Simulation summary

Sc-Co-In compound Sc₂CoIn (space group #123), -0.5% isotropic strain within the (100) plane; v2-sregTM; DOS near EF (about ±0.2 eV): 0.453 states/eV per atom; Fermi-surface average of vF: 4.510 10⁵ m/s; DOS spin polarization near EF: 7.12 %; largest local spin magnetic moment μ_spin: 1.294 μ_B
Hg₂Ca₂SiGe (space group #187); MS0; DOS near EF (about ±0.2 eV): 0.249 states/eV per atom
Cu2Sb-type MnAlGe (space group P4/nmm); HSE06; DOS near EF (about ±0.2 eV): 0.261 states/eV per atom; DOS spin polarization near EF: -12.21 %; largest local spin magnetic moment μ_spin: 3.847 μ_B [experimental value: ordered moment 1.7 μB (Cu2Sb type, for Mn, M(I) site)]
La-Y-Sn compound LaYSn₂ (space group #123); HSE06; DOS near EF (about ±0.2 eV): 0.687 states/eV per atom; elastic stiffness coefficient c11: 65.48 GPa; elastic stiffness coefficient c12: 74.66 GPa; elastic stiffness coefficient c13: 33.51 GPa; elastic stiffness coefficient c33: 111.8 GPa; elastic stiffness coefficient c44: 10.08 GPa
PdSe₂F (space group #20), uniaxial strain ε = +2% along [100]; r2SCAN; DOS near EF (about ±0.2 eV): 0.480 states/eV per atom; E_strained − E_unstrained: 0.891 meV atom⁻¹; stress along the uniaxial loading direction (positive for tension): 0.783 GPa
HfZrTi2N4 (space group Pmm2); HSE12+SOC; DOS near EF (about ±0.2 eV): 0.188 states/eV per atom
Ta2Li (space group P21/m), at 5 GPa; r²SCAN+SOC; DOS near EF (about ±0.2 eV): 0.947 states/eV per atom
V-W-Ru compound V₄WRu (space group #65), -3% biaxial strain parallel to (001), zero out-of-plane strain; r²SCAN+D3(BJ); DOS near EF (about ±0.2 eV): 0.443 states/eV per atom; E_strained − E_unstrained: 47.14 meV atom⁻¹; mean in-plane stress σ∥ (positive = tensile): -20.11 GPa
W2TaMo3 (space group P2/m); r2SCAN; DOS near EF (about ±0.2 eV): 0.386 states/eV per atom; polarization-averaged intraband plasma energy: 7.144 eV; product of resistivity and electron mean free path, averaged over directions: 8.774 10⁻¹⁶ Ω m²
TiCo2In (space group Fm-3m); PBEsol+SOC; DOS near EF (about ±0.2 eV): 0.468 states/eV per atom; largest local spin magnetic moment μ_spin: 0.650 μ_B; magnitude of the largest atomic orbital magnetic moment: 0.024 μ_B
Zr₂Si (dizirconium silicide) (space group #140), -1.6% isotropic strain within the (001) plane; r2SCAN; DOS near EF (about ±0.2 eV): 0.484 states/eV per atom; E_strained − E_unstrained: 8.663 meV atom⁻¹; mean in-plane stress σ∥ (positive = tensile): -4.408 GPa
CrB-type nickel monoboride, uniaxial strain ε = -4.5% along [010]; TM; DOS near EF (about ±0.2 eV): 0.306 states/eV per atom; Fermi-surface average of vF: 4.367 10⁵ m/s; E_strained − E_unstrained: 22.66 meV atom⁻¹; stress along the uniaxial loading direction (positive for tension): -21.07 GPa
CoNi3Cu2Sn2 (space group Fmmm), at 3 GPa; r2SCAN; DOS near EF (about ±0.2 eV): 0.410 states/eV per atom
TiTaAl4 (space group Amm2); LDA; DOS near EF (about ±0.2 eV): 0.413 states/eV per atom
B19 IrW (space group #51), -0.8% isotropic strain within the (001) plane; LDA; DOS near EF (about ±0.2 eV): 0.612 states/eV per atom; Fermi-surface average of vF: 5.951 10⁵ m/s; E_strained − E_unstrained: 4.580 meV atom⁻¹; mean in-plane stress σ∥ (positive = tensile): -6.311 GPa
W (tungsten) (space group #223), +0.75% isotropic strain within the (001) plane; mBEEF; DOS near EF (about ±0.2 eV): 0.298 states/eV per atom; E_strained − E_unstrained: 3.790 meV atom⁻¹; mean in-plane stress σ∥ (positive = tensile): 5.327 GPa
Sc-Ru-Au compound Sc₃Ru₂Au (space group #65); r²SCAN+rVV10; DOS near EF (about ±0.2 eV): 0.271 states/eV per atom
titanium molybdenum carbide Ti₂Mo₂C₃ (space group #12), +1.5% isotropic strain within the (001) plane; PBEsol; DOS near EF (about ±0.2 eV): 0.387 states/eV per atom; E_strained − E_unstrained: 7.723 meV atom⁻¹; mean in-plane stress σ∥ (positive = tensile): 7.144 GPa
Mg-Y-Sn compound MgYSn₂ (space group #123); r2SCAN; DOS near EF (about ±0.2 eV): 0.435 states/eV per atom; Fermi-surface average of vF: 7.468 10⁵ m/s; polarization-averaged intraband plasma energy: 6.620 eV; bare in-plane plasma frequency ωp,ab: 7.039 eV; Drude plasma energy ħω_p along the c axis: 5.689 eV; product of resistivity and electron mean free path, averaged over directions: 11.18 10⁻¹⁶ Ω m²
Al (aluminum), uniaxial strain ε = -3.6% along [111]; WC; DOS near EF (about ±0.2 eV): 0.371 states/eV per atom; Fermi-surface average of vF: 14.87 10⁵ m/s; polarization-averaged intraband plasma energy: 12.45 eV; bare in-plane plasma frequency ωp,ab: 12.66 eV; Drude plasma energy ħω_p along the c axis: 12.02 eV; product of resistivity and electron mean free path, averaged over directions: 5.025 10⁻¹⁶ Ω m² [experimental value: unstrained Al (Fm-3m): plasma energy 12.5 eV (Drude fit to optical data), plasma energy 14.98 eV, plasma energy 14.9 eV, product of resistivity and mean free path 7.6 10⁻¹⁶ Ω m² (single crystal, by Fuchs' model, residual resistivity against thickness)]
hafnium tantalum germanide HfTaGe₄ (space group #12); HISS; DOS near EF (about ±0.2 eV): 0.315 states/eV per atom
Hf3TiCN3 (space group P4/mmm), on the lattice of Hf3ZrCN3; BEEF-vdW; DOS near EF (about ±0.2 eV): 0.351 states/eV per atom
Ba-Cd-Ag-Zn compound BaCdAg₂Zn (space group #22); LDA; DOS near EF (about ±0.2 eV): 0.491 states/eV per atom
hR24-tungsten triboride; HSE06; DOS near EF (about ±0.2 eV): 0.077 states/eV per atom; VRH shear modulus G: 262.9 GPa; Hill-averaged Young's modulus: 614.4 GPa; elastic stiffness coefficient c11: 687.1 GPa; elastic stiffness coefficient c12: 103.6 GPa; elastic stiffness coefficient c13: 177.9 GPa